Simulation summary

Crystal  Space group  System  Method  Remark  Mean atomic volume [Å³ per atom]  measured
trigonal GeSb4Se7  P-3m1  -  r²SCAN+rVV10  -  26  -
Ag3LaGa2O6  C2/m  -  r2SCAN  -  14  -
trigonal InHgGaF6  P312  -  r2SCAN  -  17  -
hexagonal TiCo6Ge6  P6/mmm  ε_[11-20] = -2%, uniaxial  r2SCAN  -  12  -
orthorhombic Ni2Pd4Ge3  Amm2  under biaxial strain of +2% in the (001) plane  MACE-MPA-0 (machine-learned potential)  -  15  -
tetragonal Ti5Se4  I4/m  -  r2SCAN  -  18  -
Sr3MoS6  C2/m  -  r2SCAN  -  26  -
monoclinic In5Br4I  C2/m  -  PET-MAD-S 1.6 (machine-learned potential)  -  37  -
monoclinic Mg3WN4  C2/m  under biaxial strain of +0.5% in the (001) plane  MACE-MPA-0 (machine-learned potential)  -  13  -
monoclinic Sc2CuC2  C2/m  -  PBEsol  -  13  -
monoclinic Pb2Sb2Te3S2  Cm  -  LDA  -  30  -
tetragonal CaAg6Ga2  P4/mmm  -  r²SCAN+SOC  -  19  -
rhombohedral MgPb2Sn2S5  R3m  -  PET-OMAD-S (machine-learned potential)  -  23  -
trigonal MgHg2ZnTe4  P3m1  -  PET-OMAD-S (machine-learned potential)  -  33  -
In2Al4As3P3  P3m1  -  r2SCAN  -  23  -
Ti4CoGa3  P4/mmm  -  PBEsol  -  14  -
tetragonal BaTiO3  P4mm  -  rigid-ion Morse (force field)  doubtful  13  volume 12.81 Å³/atom (298 K, diffraction)
triclinic Cu2AlBS4  P1  -  r2SCAN  -  16  -
rhombohedral Ti3Si4C7  R3m  -  r2SCAN  -  12  -
Ga4BP5  R3m  at 9 GPa  PBEsol  -  17  -
monoclinic Ge5SnSTeSe4  Cm  -  MACE-MPA-0 (machine-learned potential)  -  25  -
triclinic C12H14Cl2N2O8  P-1  P = 3 GPa  HSE06+D3  -  9  C12H14Cl2N2O8 (P-1) at ambient pressure: volume 10.17 Å³/atom (120 K, diffraction)
CrCu2ZnN  P4/mmm  -4.5% biaxial strain in the (001) plane  r2SCAN  doubtful  11  -
monoclinic PdPtCu2O4  P2/m  ε_[001] = -1%, uniaxial  r2SCAN  -  11  -